Computed values

We ran PBE on monoclinic Ni4SiGe3 (space group Pm, monoclinic) (-1% isotropic strain within the (001) plane) and found that its lattice constant a is 5.301 Å, its lattice constant b is 3.409 Å, its lattice constant c is 5.863 Å, its density is 7.535 g/cm³, its mean distance to the nearest neighbour is 2.332 Å and its shortest distance from Ge to its first shell of neighbours is 2.344 Å.

We ran RPBE on orthorhombic Zr3HfO8 (space group Pmm2, orthorhombic) (uniaxial strain ε = +2% along [001]) and found that its hole mass (harmonic mean over directions) is 1.299 m_e.

We ran r2SCAN+SOC on rock salt AlSb (at 0.5 gigapascals) (remark: doubtful: it includes the strain energy of another functional's geometry) and found that its enthalpy relative to the wurtzite structure is 270.5 meV/atom.

We ran SevenNet-0 (machine-learned potential) on Mg2GeSiN4 (space group Pc) and found that its volume is 11 Å³ per atom.

When Ga3Al3PAs5 (space group P3m1) is calculated with PET-OMat-S+D3(BJ) (machine-learned potential), the shear modulus (Hill average) is 41.20 GPa, the Young's modulus (Hill average) is 103.8 GPa, the elastic constant C11 is 134.8 GPa, the elastic constant C12 is 45.17 GPa, the elastic constant C13 is 36.00 GPa and the elastic constant C33 is 144.1 GPa.

We ran PBE on orthorhombic TaVO4 (space group Cmmm, orthorhombic) (remark: doubtful) and found that its largest spin moment on one atom is 1.446 μB.

When Nb2CGa MAX phase (space group P63/mmc, hexagonal) is calculated with r2SCAN, the volume is 14 Å³ per atom.

We ran PBE on SnSi6C7 (space group I-4m2) (-1% biaxial strain in the (001) plane) and found that its lattice constant a is 3.130 Å, its lattice constant c is 31.69 Å, its density is 3.973 g/cm³, its mean distance to the nearest neighbour is 1.914 Å, its shortest distance from C to its first shell of neighbours is 1.882 Å and its longest distance from C to its first shell of neighbours is 2.124 Å.

When cubic Ca3PCl3 (space group Pm-3m, cubic) (shear strain of +2.4% between the [110] and [001] directions) is calculated with PBE+D3, the energy relative to the unstrained cell is 0.961 meV/atom and the shear stress is 0.496 GPa.

When an atomically thin sheet of SnBi2Te4 is calculated with PBE, the ionization potential is 5.2 eV.

When tetragonal Fe2ZrSi2 (space group I4/mmm, tetragonal) (-2.4% isotropic strain within the (001) plane) is calculated with PBEsol, the volume is 13 Å³ per atom.

When NaNbO3 (space group Amm2) is calculated with PW91, the volume is 13 Å³ per atom. In experiments on NaNbO3 (Pbcm), the volume is 11.92 Å³/atom (diffraction).

When GaAlP2 (space group P3m1) (-2.4% biaxial strain in the (11-20) plane) is calculated with PBEsol (remark: doubtful), the mean electron effective mass is 0.33 electron masses.

When trigonal Co10NiCu (space group P3m1, trigonal) is calculated with MACE-MPA-0 (machine-learned potential), the formation energy is 0.0 eV per atom.

We ran r2SCAN on trigonal HfTaMoC3 (space group P-3m1, trigonal) (at 20 gigapascals) and found that its volume is 11 Å³ per atom.

We ran PBE on tetragonal Sr2HfNbO6 (space group P4/mmm, tetragonal) and found that its density of states within about 0.2 eV of the Fermi level is 0.243 states/eV per atom.